Simulation summary

| formula | symmetry | theory | result | experimental value |
|---|---|---|---|---|
| scandium monosulfide | P6_3/mmc, no. 194 | r²SCAN | mean atomic volume 18 Å3/atom | ScS (Fm-3m): volume 17.23 Å³/atom (diffraction) |
| Ba1 Ga1 H5 | P6_3mc, no. 186 | r²SCAN | formation energy per atom -0.3 eV atom⁻¹ | - |